Q: What does r²SCAN give for BaLa2PdO5 (P4/mbm) (at 300 K)?
A: The phonon thermal conductivity is 2.6 W/mK, the phonon thermal conductivity of the isotopically pure crystal is 2.6 W/mK, the lattice thermal conductivity at a grain size of 100 nm is 2.2 W/mK, the phononic thermal diffusivity is 1.1 mm²/s, the isochoric heat capacity per unit volume is 2.27 MJ/(m³ K) and the C_v-weighted anharmonic phonon linewidth as % of frequency is 3.0.

Task: estimate the r²SCAN result for Hf3Ni4Bi2Sb2 (I-42m, No. 121) (at 300 kelvin).
Answer: lattice thermal conductivity along the a axis 7.8 W/mK, lattice thermal conductivity κ_l in the b direction 7.8 W/mK and c-axis phonon thermal conductivity k_ph 7.6 W/mK

Q: What does r²SCAN give for CuInCr4Se8 (F-43m) (at 300 K)?
A: The phonon thermal conductivity is 7.3 W/mK, the phonon thermal conductivity of the isotopically pure crystal is 7.4 W/mK, the lattice thermal conductivity at a grain size of 100 nm is 3.7 W/mK, the phononic thermal diffusivity is 4.0 mm²/s, the isochoric heat capacity per unit volume is 1.81 MJ/(m³ K) and the C_v-weighted anharmonic phonon linewidth as % of frequency is 0.92.

Q: What does r²SCAN give for SrMnAsF (P4/nmm, No. 129) (at 300 kelvin)?
A: The phonon thermal conductivity is 6.8 W/mK, the phonon thermal conductivity of the isotopically pure crystal is 6.8 W/mK, the lattice thermal conductivity at a grain size of 100 nm is 4.5 W/mK, the phononic thermal diffusivity is 3.4 mm²/s, the isochoric heat capacity per unit volume is 2.00 MJ/(m³ K) and the C_v-weighted anharmonic phonon linewidth as % of frequency is 1.2.

Task: estimate the r²SCAN+U result for 2H-CuFeO2 (P63/mmc) (at 300 K).
Answer: phonon thermal conductivity 23 W/mK, phonon thermal conductivity of the isotopically pure crystal 23 W/mK, lattice thermal conductivity at a grain size of 100 nm 11 W/mK, phononic thermal diffusivity 7.9 mm²/s, isochoric heat capacity per unit volume 2.87 MJ/(m³ K) and C_v-weighted anharmonic phonon linewidth as % of frequency 1.8
Measurements on CuFeO2 (R-3m) find a thermal conductivity of 8.6 W/(m K) (301 K).

Q: What does r²SCAN give for Ba3LaRuIrO9 (P63mc, No. 186) (at 300 kelvin)?
A: The phonon thermal conductivity is 1.0 W/mK, the phonon thermal conductivity of the isotopically pure crystal is 1.0 W/mK, the lattice thermal conductivity at a grain size of 100 nm is 0.96 W/mK, the phononic thermal diffusivity is 0.45 mm²/s, the isochoric heat capacity per unit volume is 2.24 MJ/(m³ K) and the C_v-weighted anharmonic phonon linewidth as % of frequency is 4.3.

Q: What does r²SCAN give for Ca2GaGeN (P21/m, No. 11) (at 600 kelvin)?
A: The lattice thermal conductivity along the a axis is 2.0 W/mK, the lattice thermal conductivity κ_l in the b direction is 2.3 W/mK and the c-axis phonon thermal conductivity k_ph is 1.1 W/mK.

Task: estimate the r²SCAN result for YCoC (P42/mmc, No. 131) (at 600 kelvin) (remark: metallic, and in good metals electrons carry most of the heat; the lattice part leaves out scattering by electrons, so may be too high).
Answer: lattice thermal conductivity along the a axis 22 W/mK, lattice thermal conductivity κ_l in the b direction 22 W/mK and c-axis phonon thermal conductivity k_ph 7.1 W/mK

Q: What does r²SCAN+U give for YMnAlO5 (Pbam) (at 300 K)?
A: The lattice thermal conductivity along the a axis is 12 W/mK, the lattice thermal conductivity κ_l in the b direction is 16 W/mK and the c-axis phonon thermal conductivity k_ph is 17 W/mK.

Q: What does r²SCAN give for BaMg2Si2O7 (C2/c, No. 15) (at 600 kelvin)?
A: The phonon thermal conductivity is 1.4 W/mK, the phonon thermal conductivity of the isotopically pure crystal is 1.4 W/mK, the lattice thermal conductivity at a grain size of 100 nm is 1.3 W/mK, the phononic thermal diffusivity is 0.50 mm²/s, the isochoric heat capacity per unit volume is 2.78 MJ/(m³ K) and the C_v-weighted anharmonic phonon linewidth as % of frequency is 7.9.

Task: estimate the r²SCAN result for GdY7O12 (I212121, No. 24) (at 300 kelvin).
Answer: lattice thermal conductivity along the a axis 11 W/mK, lattice thermal conductivity κ_l in the b direction 10 W/mK and c-axis phonon thermal conductivity k_ph 11 W/mK

Task: estimate the r²SCAN+rVV10 result for BaMg2BiSb (P3m1, No. 156) (at 600 kelvin).
Answer: lattice thermal conductivity along the a axis 2.5 W/mK, lattice thermal conductivity κ_l in the b direction 2.5 W/mK and c-axis phonon thermal conductivity k_ph 2.0 W/mK